| Compound | Space group | System | Method | Remark | Highest zone-center phonon [cm⁻¹] | measured |
|---|---|---|---|---|---|---|
| CsCl-type LuAu | - | +3% biaxial strain in the (001) plane | CHGNet 0.3.0 (machine-learned potential) | without LO-TO splitting | 53 | - |
| BN | #216 | at 5 GPa | PET-OMAD-S (machine-learned potential) | without LO-TO splitting | 1043 | BN (zinc blende (cubic), F-43m) at ambient pressure: highest zone-centre phonon = 1056 cm⁻¹ (Raman scattering) |
| PdS | P63/mmc | - | PET-OMat-S (machine-learned potential) | without LO-TO splitting | 207 | PdS (tetragonal PdS, P42/m): highest zone-centre phonon = 400.1 cm⁻¹ (ceramic, 10 K, Raman scattering) |
| zinc-blende GaP | #216 | - | DFT (PBEsol) | without LO-TO splitting | 357 | highest zone-centre phonon = 367 cm⁻¹ (zinc blende, Raman spectroscopy) |